Crystal & Symmetry & experiment & Method & Remark & Result \\
\hline
Mg2PdPt & Cmmm & - & r2SCAN meta-GGA & metallic, and in good metals electrons carry most of the heat & electronic contribution to the thermal conductivity (WF law, PBEsol, 300 K) 250 W/(m K); bulk-to-shear modulus ratio 2.19; longitudinal speed of sound 4.57 km/s; shear sound velocity 2.43 km/s; average sound velocity 2.72 km/s; Debye temperature T_D 324 K; glass limit of κ_lat 0.84 W/(m K) \\
K₅O₃Rb & C2/m & - & r²SCAN+rVV10 & - & 4p orbital population per Rb atom (occupied states) 6.0; centre of gravity of the occupied Rb 4p states with respect to the top of the valence band -11.04 eV; 3p orbital population per K atom (occupied states) 6.0; centre of gravity of the occupied K 3p states with respect to the top of the valence band -13.47 eV; 2p orbital population per O atom (occupied states) 5.4; centre of gravity of the occupied O 2p states with respect to the top of the valence band -0.41 eV \\
GePtV₆ & Pm3̄ & - & r2SCAN meta-GGA & - & V/N 13.6 Å³ per atom \\
Al₃Si₂Y₂ & C2/m & - & r2SCAN meta-GGA & - & bare plasma frequency ω_pl 4.27 eV; √⟨v_F²⟩ 7.02 ×10⁵ m/s; λ × ρ_0 20.0 ×10⁻¹⁶ Ω m²; minimum plasma frequency 3.85 eV; ω_p,max 4.58 eV; product of bulk resistivity and mean free path (ρ_0λ) along the optimal axis 18.1 ×10⁻¹⁶ Ω m² \\
CsO₈RuV₂ & C2/m & - & r2SCAN meta-GGA & - & magnetic moment 0.00 μB/atom \\
CdC₂H₃PO₃·H₂O & Pmn2₁ & - & r²SCAN+rVV10 & - & electron effective mass m* (in-plane) 0.97 mₑ; electron effective mass for density of states calculations 2.1 mₑ; conduction band effective density of states N_c at room temperature 7.8e+19 per cm³; energy separation between the two lowest conduction bands 0.00 eV; m_h* 3.2 mₑ; in-plane hole mass 2.2 mₑ \\
O₁₀PSb₅ & P2₁2₁2₁ & volume = 15.06 Å³/atom (diffraction) & r2SCAN meta-GGA & - & V/N 15.4 Å³ per atom \\
Te₈TiZr₄ & C2/m & - & r²SCAN+rVV10 & - & g(E_F) 0.42 per eV per atom \\
IrLiO₆Pm₂ & P2₁/c & - & r2SCAN meta-GGA & - & E_f -2.55 eV atom⁻¹ \\
Ca₂PtY & Amm2 & - & r2SCAN meta-GGA & - & NN Y–Pt separation 2.86 Å; NN Ca–Pt separation 3.00 Å \\
MgRh5Zn4 & P4/mmm & - & r2SCAN meta-GGA & - & E_f -0.44 eV atom⁻¹ \\
Rh₅Sc₂Te & Pbam & - & r2SCAN meta-GGA & - & V/N 15.6 Å³ per atom \\
LaPtY & P4/nmm & - & r2SCAN meta-GGA & - & elastic modulus c11 88.1 GPa; elastic modulus c12 42.8 GPa; elastic modulus c13 56.1 GPa; elastic modulus c33 113 GPa; elastic modulus c44 2.7 GPa; elastic modulus c66 23.1 GPa \\
BaAgBiTe3 & P21/m & - & r2SCAN meta-GGA & - & r2SCAN gap without SOC 0.99 eV \\
ordered YPt₂Sn₀.₅Si₁.₅ & P4̄m2 & - & r2SCAN meta-GGA & - & g(E_F) 0.51 per eV per atom \\
Mg₂Sb₃Sr₂ & C2/m & - & r²SCAN+rVV10 & - & E_f -0.98 eV atom⁻¹ \\